According to DFT-HSE06, the La-Au-Tl compound La₂Au₆Tl [P3̄m1, no. 164] (same cell size and shape as La₂Au₆Al) has a calculated band gap of 0.0 eV.

At the HISS level, Hf2Ti2Cu3 [P3m1] shows a volume of 16 Å³/atom.

At the r2SCAN+D3(BJ) level, Tl₂O (thallium oxide) [R3̄m, no. 166] (uniaxial strain ε = +1.5% along [112̄0]) shows a volume of 23 Å³/atom. When unstrained Tl2O (R-3m) is measured, the volume is 22.51 Å³/atom (diffraction).

At the DFT-HSE06 level, stannite CdCu₂SiTe₄ [I4̄2m, no. 121] (+2.4% biaxial strain parallel to (110)) shows a calculated smallest direct gap of 1.080 eV, a hole mass (harmonic mean over directions) of 0.242 m_e, an energy relative to the unstrained cell of 9.140 meV/atom and a mean in-plane stress, positive in tension of 2.133 GPa.

According to MS-PBEl, LiS [P63/mmc] (+4.5% biaxial strain in the (0001) plane, other dimensions held) has a hole mass (harmonic mean over directions) of 1.024 m_e, an energy relative to the unstrained cell of 17.31 meV/atom and a mean in-plane stress, positive in tension of 3.417 GPa.

At the DFT-r2SCAN level, the W-Co-Al compound W₃Co₂Al₃ [P6̄2m, no. 189] (+2.4% biaxial strain in (112̄0), no Poisson relaxation) shows a mean distance to the nearest neighbour of 2.609 Å, a shortest distance from Co to its first shell of neighbours of 2.576 Å and a longest distance from Co to its first shell of neighbours of 2.785 Å.

According to DFT-HSE06, LaNiGaSi (lanthanum nickel gallium silicide) [Cmcm, no. 63] has a volume of 19 Å³/atom.

At the B3LYP level, PtS₂Se₂Ti [P3̄m1, no. 164] (-1.5% biaxial strain parallel to (112̄0)) shows a calculated smallest direct gap of 0.623 eV.

At the DFT-r2SCAN level, Ga₂O₅Si [Pnma, no. 62] (9 GPa) shows a volume of 11 Å³/atom.

According to PET-OMat-S (machine-learned potential), the Rh-Pt compound Rh₅Pt [P6̄2m, no. 189] has a bulk modulus of 252 GPa.

According to HISS+SOC, CsCl-type CaO has a calculated smallest direct gap of 5.757 eV and a hole mass (harmonic mean over directions) of 0.742 m_e. Measurements on CaO (NaCl type, Fm-3m) find a smallest direct gap of 6.88 eV (single crystal, 2 K, direct gap at X point).

At the BLYP level, CS₂Sc₄Se [P1̄, no. 2] (remark: doubtful: it includes the strain energy of another functional's geometry) shows an energy relative to the Cmmm order of 29.65 meV/atom.

At the r2SCAN+rVV10 level, As₂Sn₂Te₅ [P3̄m1, no. 164] (-1.5% biaxial strain parallel to (0001)) shows an energy relative to the unstrained cell of 3.507 meV/atom and a mean in-plane stress, positive in tension of -1.266 GPa.

At the DFT-PBEsol level, the Mo-Cu-Co compound MoCuCo [P2₁/m, no. 11] shows a lowest optical phonon at the zone centre (negative if imaginary) of 139.4 cm⁻¹.

According to PBEsol+DMFT, 1T-CrTe2 [P-3m1] (on the lattice of NbTe2) has a largest lasting moment of a d shell in the paramagnet of 3.077 μB and a largest instantaneous moment of a d shell of 3.352 μB.

At the DFT-r2SCAN level, MnCo2Pt5Ni2 [P2/m] shows a calculated band gap of 0.0 eV.

At the DFT-r2SCAN level, Sc4Pd3In [R-3m] shows a volume of 19 Å³/atom.

At the PBEsol+D3(BJ) level, CaO₃Sb [R3̄, no. 148] shows a mean electron mass of 0.51 m_e.

According to SevenNet-0 (machine-learned potential), Sc3TiPd12 [P-3m1] (remark: without LO-TO splitting) has a top optical phonon of 198 cm-1.

At the DFT (LDA) level, URh₂Ge₂ (uranium rhodium germanide) [I4/mmm, no. 139] (uniaxial strain ε = +1.6% along [100]) shows a density of states within about 0.4 eV of the Fermi level of 1.658 states/eV per atom, a largest spin moment on one atom of 1.790 μB, an energy relative to the unstrained cell of 1.992 meV/atom and a uniaxial stress, positive in tension of 2.174 GPa.

At the DFT-HSE06 level, LaY₄LuO₉ (lanthanum yttrium lutetium oxide) [Cm, no. 8] shows a calculated band gap of 5.4 eV.

According to rMS-RPBEl, FeH₃ (iron hydride) [Pm3̄m, no. 221] has a calculated band gap of 0.0 eV.

At the r2SCAN+D3(BJ) level, C₃H₁₂BN [R3m, no. 160] shows a volume of 8 Å³/atom. When it is measured, the volume is 8.25 Å³/atom (150 K, diffraction).

At the rVV10 level, Ne [Fm3̄m, no. 225] (4.5 GPa) shows a calculated smallest direct gap of 12.39 eV. Experimentally, Ne (fcc, Fm-3m) at ambient pressure has a band gap of 21.7 eV.